Formula  Space group  System  measured  Theory  Remark  Result
Co2 Fe3 Ga3  R3m  Co_Ga (q = 0) (site 3 of 3), calculated in a cell of 48 atoms  -  r2SCAN meta-GGA  doubtful: the cells may be in different spin or electronic states, so their differences needn't come from the stated change  mean density of states in a window of roughly ±0.4 eV centred on E_F 0.724 states/eV per atom; spin polarisation near the Fermi level -12.08 %; net μ_spin per cell 7.098 μ_B
silver(III) oxide  Fdd2  -  volume 12.36 Å³/atom (diffraction)  SevenNet-l3i5 (machine-learned potential)  -  mean atomic volume 13.3 Å³/atom
AuCu3-type UPb3  Pm-3m  (111) surface, 10.9 Å film  -  PET-OMat-S (machine-learned potential)  not the ground state  surface energy γ 0.41 J/m2
Ge8 Nb1 Ti3  C222  Hf_Ti (site 2 of 2), 1 out of 6  -  PET-OMat-S (machine-learned potential)  -  energy of substitution 0.02 eV
Rb2Te5  C2/m  (001) surface, 5.1 Å film  -  HSE06 hybrid DFT  -  VBM depth below vacuum 3.81 eV
wolframite-type MgMoO4  P2/c  Ir substituting for Mg, 1 in 4  MgMoO4 (C2/m): optical gap 4.97 eV (the energy at which the edge's Urbach tails converge, from 100 to 500 K, by optical absorption, on a single crystal)  HSE06 hybrid DFT  doubtful  computed maximum bandgap in the neighbourhood of the Fermi energy 1.558 eV; net μ_spin per cell 0.250 μ_B; highest spin moment of any atom 0.080 μ_B
As1 Ir1 Te1  P213  Ir_Te (q = 0), 48-atom simulation cell, with respect to the elemental phases  -  DFT-LDA  doubtful: it includes the strain energy of another functional's geometry  E_f 3.71 eV
ordered Na0.75Li0.25CaTlSn  P-43m  -  -  r2SCAN+D3(BJ)-ATM  -  mean atomic volume 26.6 Å³/atom
Cl2 Cs1  C2/m  -  -  HSE06 hybrid DFT  -  computed min. direct gap 3.417 eV
As1 Cs1 Na2  Pmmn  V_As (q = 0), 32-atom simulation cell, with respect to the elemental phases  -  MS0  doubtful: it includes the strain energy of another functional's geometry  E_f 2.85 eV
digallium pentatelluride  I4/m  Hg_Ga, 1 out of 16  -  r2SCAN meta-GGA  -  lattice parameter along the a axis 8.117 Å; lattice constant c 6.971 Å; average of the 4 shortest interatomic distances from the doping site 2.835 Å; relative change in volume per atom -0.021 %
famatinite-type In0.25Ga0.75N  -  F_i (q = 0), 32-atom simulation cell, with respect to the elemental phases  -  PET-MAD-S 1.6 (machine-learned potential)  -  E_f 0.22 eV